DFT results

CsCl-type YTl (#221) was studied in DFT-LDA, where its volume per atom equals 25.1 Å3/atom. In experiments on YTl (Pm-3m), the volume is 26.39 Å³/atom (diffraction).
tetragonal ordered Ge0.75Si0.25 (#115) was studied in SevenNet-l3i5 (machine-learned potential), where its volume per atom equals 22.8 Å3/atom.
rutile IrO2 was studied in r2SCAN meta-GGA, where its volume per atom equals 10.6 Å3/atom. Measurements on IrO2 (P42/mnm) find a volume of 10.68 Å³/atom (diffraction).
Within MACE-MPA-0 (machine-learned potential), rhombohedral InAlO3 (#160) (-1.2% (0001) biaxial strain) is found to have a volume per atom of 11.1 Å3/atom.
rock-salt CaS (#225) (+1.6% (111) biaxial strain) was studied in DFT (PBEsol), where its volume per atom equals 22.9 Å3/atom. In experiments on unstrained CaS (Fm-3m), the volume is 23.03 Å³/atom (diffraction).
Within DFT-LDA, B20 CoSi is found to have a volume per atom of 10.4 Å3/atom.
Within GFN1-xTB (tight binding), alpha-Sn (Fd-3m) (at 2 GPa) is found to have a volume per atom of 33.3 Å3/atom. Experimentally, Sn (Fd-3m) at ambient pressure has a volume of 34.19 Å³/atom (diffraction).
NaCl-type LiI was studied in DFT-LDA, where its volume per atom equals 24.5 Å3/atom. In the lab, LiI (Fm-3m) shows a volume of 27.00 Å³/atom (diffraction).